Si5Ge7 (P3); DFT (PBE); formation energy from the elements: 0.03 eV/atom
Ga2AlBN4 (Pm); PET-OMat-S+D3(BJ) (machine-learned potential); formation energy from the elements: -0.83 eV/atom
CoAl2B6 (R-3m); DFT (r2SCAN); formation energy from the elements: -0.04 eV/atom
MgCu2SiS4 (Pmn21); DFT (PBE); formation energy from the elements: -0.72 eV/atom
InBAl2P4 (Pm); PET-OMat-S+D3(BJ) (machine-learned potential); formation energy from the elements: -0.28 eV/atom
In2ScAlAs4 (P3m1); DFT (PBE) (remark: doubtful: it includes the strain energy of another functional's geometry); formation energy from the elements: -0.42 eV/atom
PtCuAl (P3m1); r2SCAN+rVV10 (remark: doubtful: it includes the strain energy of another functional's geometry); formation energy from the elements: -0.35 eV/atom
Ba2HfNbO6 (P4/mmm); DFT (PBE) (remark: doubtful: it includes the strain energy of another functional's geometry); formation energy from the elements: -3.07 eV/atom
Ti2Al3 (R-3m); LAK (remark: doubtful: it includes the strain energy of another functional's geometry); formation energy from the elements: -0.16 eV/atom
YSc2N3 (C2/m), C2/m order with 50% unlike pairs; PET-OMAD-S+D3(BJ) (machine-learned potential); formation energy from the elements: -2.10 eV/atom
LiHF2 (R-3m); r2SCAN+D4; formation energy from the elements: -2.49 eV/atom; vs expt.: formation enthalpy -225.22 kcal/mol (298 K)
Ta2SSe3 (P3m1); DFT (LDA) (remark: doubtful: it includes the strain energy of another functional's geometry); formation energy from the elements: -0.94 eV/atom
ZrMoPd6 (Pmm2); SevenNet-l3i5 (machine-learned potential); formation energy from the elements: -0.40 eV/atom
Ba2CdGeO5 (Pmm2); DFT (PBE); formation energy from the elements: -1.83 eV/atom
Cu3Sn (P63/mmc); MACE-MPA-0 (machine-learned potential); formation energy from the elements: 0.01 eV/atom; vs expt.: Cu3Sn (ε): formation enthalpy -31 kJ/mol (298 K)
gamma-TiCu; DFT (r2SCAN) (remark: doubtful: it includes the strain energy of another functional's geometry); formation energy from the elements: -0.14 eV/atom; vs expt.: formation enthalpy -22.25 kJ/mol (calorimetry)
In8P3As5 (Amm2); PET-OMat-S (machine-learned potential); formation energy from the elements: -0.23 eV/atom
CuGeO2 (Cmc21); DFT (LDA) (remark: doubtful: it includes the strain energy of another functional's geometry); formation energy from the elements: -0.98 eV/atom
CdHgTe2 (P3m1); DFT (r2SCAN) (remark: doubtful: it includes the strain energy of another functional's geometry); formation energy from the elements: -0.39 eV/atom
CaAl2ZrO6 (R32); DFT (r2SCAN); formation energy from the elements: -3.41 eV/atom
Li2Sn2O5 (Ccc2); PBE+D3(BJ) (remark: doubtful: it includes the strain energy of another functional's geometry); formation energy from the elements: -1.64 eV/atom
FeBiCl (Pmn21); DFT (PBE) (remark: doubtful: it includes the strain energy of another functional's geometry); formation energy from the elements: -0.05 eV/atom
quartz (SiO2) (P3121); DFT (PBEsol) (remark: doubtful: it includes the strain energy of another functional's geometry); formation energy from the elements: -2.86 eV/atom; vs expt.: formation enthalpy -3.147 eV/atom (low quartz (α-quartz), 298 K)
Cu2ClI (P4mm); DFT (LDA) (remark: doubtful: it includes the strain energy of another functional's geometry); formation energy from the elements: -0.40 eV/atom
MnFeBi (P-62m); DFT (r2SCAN); formation energy from the elements: 0.46 eV/atom
Zn2Sc3AlO8 (R-3m); SevenNet-0 (machine-learned potential); formation energy from the elements: -2.84 eV/atom
MgCdZnO3 (Cm); SevenNet-l3i5 (machine-learned potential); formation energy from the elements: -1.67 eV/atom
V3Te4 (P63/m); rSCAN (remark: doubtful: it includes the strain energy of another functional's geometry); formation energy from the elements: -0.34 eV/atom
Fe2GaSb (P21); DFT (PBE); formation energy from the elements: 0.11 eV/atom
PbSrZr2O6 (I-42m); DFT (r2SCAN); formation energy from the elements: -3.14 eV/atom
Ta2SeS (P-6m2); DFT (PBEsol); formation energy from the elements: -0.61 eV/atom
TlAuBi2 (P4/mmm); SevenNet-0 (machine-learned potential) (remark: doubtful: it relaxed to a cell whose proportions differ from the given one's by over 8%); formation energy from the elements: 0.09 eV/atom